vdW-DF2 run on cubic RhRuMnGe (No. 216) finished: enthalpy of formation = -0.17 eV per atom
DFT-LDA run on 1T-PtS2 (P-3m1), +1.12% shear strain between [1-100] and [0001] (remark: doubtful: it relaxed to a cell whose proportions differ from the given one's by over 8%) finished: frequency of the lowest Γ-point optical mode (negative values denote imaginary frequencies) = 296.5 cm-1
DFT-LDA run on L12 Pt3Fe (No. 221) (remark: not the ground state) finished: average volume per atom = 14.0 Å³ per atom; vs observed: volume 14.42 Å³/atom (diffraction)
r2SCAN+rVV10 run on MnNi3Ga2 (P-3m1), -1.5% biaxial strain in the (0001) plane finished: electronic DOS in a window of about ±0.2 eV centered on the Fermi energy = 0.579 states/eV per atom, spin polarization near the Fermi level = -28.44 %, largest local magnetic moment (spin contribution) = 3.720 μ_B, strain-induced change in total energy = 6.396 meV atom⁻¹, avg. in-plane stress (+ = tension) = -5.895 GPa
optB88-vdW run on tetragonal MgCaRb2Sb2 (No. 115) finished: effective mass of electrons = 0.15 mₑ
HSE run on rhombohedral BiBaO3 (No. 148), +2.25% biaxial strain in the (11-20) plane finished: average volume per atom = 16.7 Å³ per atom; vs observed: unstrained BiBaO3 (R-3): volume 16.58 Å³/atom (diffraction)
vdW-DF-cx run on TiPtNiZn (I-4m2), -0.75% uniaxial strain along [100] finished: ⟨vF⟩ = 1.717 10⁵ m/s, strain-induced change in total energy = 0.145 meV atom⁻¹, uniaxial normal stress (compression negative) = -0.490 GPa
GGA-PBEsol run on monoclinic Ge4Si3C (No. 6), -2.4% biaxial strain in the (100) plane finished: average volume per atom = 17.9 Å³ per atom